First-principles data

Ti2CS [P63/mmc] was studied in vdW-DF-cx, where its elastic stiffness coefficient c33 equals 375 GPa, its elastic stiffness coefficient c44 equals 177 GPa and its elastic stiffness coefficient c66 equals 124 GPa.

monoclinic copper germanium sulfide [Cc] was studied in OFR2, where its a equals 6.394 angstrom, its b-axis length equals 11.159 angstrom, its cell parameter along the c axis equals 6.423 angstrom and its β equals 109.04 °. In the lab, Cu2GeS3 (Cc) shows a = 5.3 Å (on the paper's own axes).

Within DD-RSH-CAM with spin-orbit coupling, P-phase NaNbO3 [Pbcm] (on the r2SCAN structure) is found to have a calculated minimum vertical gap between the valence and conduction bands of 4.89 eV. Experiment gives it a smallest direct gap of 4.45 eV (295 K, spectroscopic ellipsometry).

monoclinic AsSeI [P21/c] was studied in DFT-LDA, where its enthalpy of formation equals -0.17 eV per atom.

cubic zinc selenide (structure from r2SCAN relaxation) was studied in B3LYP, where its calculated band-gap energy equals 2.63 eV. Experimentally, it has a band gap of 2.67 eV (cubic, 300 K).

Within HSE, mercury indium sulfide thiospinel is found to have an a of 10.926 angstrom. When it is measured, a = 10.83 Å (spinel).

otavite (cadmium carbonate) was studied in rev-vdW-DF2, where its bulk elastic modulus equals 99 GPa. As measured, it has a bulk modulus of 97 GPa.

Within vdW-DF3-opt2, LiV3O8 [P21/m] is found to have an a of 6.643 angstrom, a b-axis length of 3.555 angstrom, a cell parameter along the c axis of 11.736 angstrom and a β of 104.40 °.

B2 IrLu was studied in r2SCAN+D4, where its enthalpy of formation equals -1.02 eV per atom. Measurements on it find a formation enthalpy of -171 kJ/mol, or -0.886 eV/atom (298 K, high temperature calorimetry).

Nd2Te3 [Pnma] was studied in GGA-PBEsol, where its enthalpy of formation equals -1.47 eV per atom. Experiment gives Nd2Te3 (phase not stated) a formation enthalpy of -190 kcal/mol (298 K).

KYbW2O8 [C2/c] was studied in BLYP, where its enthalpy of formation equals -2.55 eV per atom.

Within HSE06+D3, beta-lithium aluminide [Fd-3m] is found to have an enthalpy of formation of -0.24 eV per atom. Experimentally, it has a formation enthalpy of -13 kcal/mol (298 K).

Within r²SCAN, CsTmZnTe3 [Cmcm] is found to have an average volume per atom of 36.2 Å3/atom. Experiment gives CsTmZnTe3 (Cmcm) a volume of 34.86 Å³/atom (153 K, diffraction).

C15 Pt2Gd was studied in r2SCANh, where its a equals 7.664 angstrom. When it is measured, a = 7.635 Å (MgCu2 type, X-ray diffraction).

Within HSE, europium iron garnet (Eu3Fe5O12) is found to have a calculated minimum vertical gap between the valence and conduction bands of 2.95 eV.

karrooite (magnesium dititanate) [Cmcm] (structure from r2SCAN relaxation) was studied in HISS, where its calculated band-gap energy equals 5.29 eV. In experiments on it, the band gap is 3.6 eV (298 K).

Ca2ZnSi2O7 [P-421m] was studied in HSE06+D3, where its average volume per atom equals 12.4 Å3/atom. In the lab, it shows a volume of 12.80 Å³/atom (diffraction).

trigonal lead germanate [P3] was studied in vdW-DF3-opt2, where its elastic stiffness coefficient c33 equals 91.2 GPa, its elastic stiffness coefficient c44 equals 19.9 GPa and its elastic stiffness coefficient c66 equals 21.1 GPa. As measured, it has a C33 of 93 GPa (298 K, ultrasonic pulse superposition), a C44 of 22.4 GPa (298 K, ultrasonic pulse superposition) and a C66 of 21.1 GPa (298 K, ultrasonic).

Within DFT-LDA, orthorhombic PtGd [Pnma] is found to have an average volume per atom of 21.2 Å3/atom. Experiment gives it a volume of 22.25 Å³/atom (diffraction).

monoclinic AuTeI [P21/c] was studied in DFT-LDA, where its a equals 6.882 angstrom, its b-axis length equals 7.593 angstrom, its cell parameter along the c axis equals 7.297 angstrom and its β equals 105.87 °. Experimentally, it has a = 7.313, b = 7.624, c = 7.255 Å (crystal structure determination, on the paper's own axes).

cubic In3Ce [Pm-3m] was studied in r2SCAN+D3, where its average volume per atom equals 25.4 Å3/atom. When In3Ce (Pm-3m) is measured, the volume is 25.80 Å³/atom (diffraction).

orthorhombic Mn3B4 [Immm] was studied in vdW-DF-cx, where its a equals 2.943 angstrom, its b-axis length equals 2.954 angstrom and its cell parameter along the c axis equals 12.603 angstrom. In the lab, Mn3B4 (Immm) shows a = 2.96, b = 3.032, c = 12.86 Å (diffraction, on the paper's own axes).

Within GGA-PBEsol, hexagonal AlNiY [P-62m] is found to have an average volume per atom of 17.6 Å3/atom.

Within GGA-PBE, beta-ferrous sulfate (remark: in its own antiferromagnetic order) is found to have a total magnetic moment per atom of 0.00 μ_B/atom.

Within GGA-PBE, orthorhombic palladium disulfide [Pbca] is found to have an average volume per atom of 22.5 Å3/atom. When it is measured, the volume is 18.99 Å³/atom (diffraction).

Within G0W0 from r2SCAN, plus r2SCAN's shift by spin-orbit coupling, orthorhombic GeS [Pnma] (on the r2SCAN+rVV10 structure) is found to have a calculated minimum vertical gap between the valence and conduction bands of 1.83 eV. Experiment gives GeS (Pnma) a smallest direct gap of 1.6 eV (single crystal, room-temperature absorption).

L12 Rh3Ta was studied in PET-OMATPES (a learned potential that was trained on r2SCAN), at its own relaxed structure and not DFT's, where its average volume per atom equals 14.5 Å3/atom. Measurements on it find a volume of 14.38 Å³/atom (diffraction).

rock-salt PbSe [Fm-3m] was studied in vdW-DF3-opt2, where its average volume per atom equals 29.1 Å3/atom. As measured, it has a volume of 28.67 Å³/atom (298 K, diffraction).

Within MS2, orthorhombic V4KO10 [Cmcm] is found to have a total magnetic moment per atom of 0.07 μ_B/atom.

Within revPBE, diopside (CaMgSi2O6) [C2/c] is found to have a low-frequency dielectric constant of 9.1. As measured, CaMgSi2O6 (C2/c) has a static permittivity of 8.6 (diopside, at 1 MHz).

tetragonal AuSrSi3 [I4mm] was studied in r2SCAN0, where its T_D equals 346 K. When it is measured, the Debye temperature is 410 K (polycrystal, calorimetric, low-temperature specific heat).

Within r2SCAN+rVV10, hexagonal Pb3Sc5 [P63/mcm] is found to have a total magnetic moment per atom of 0.00 μ_B/atom.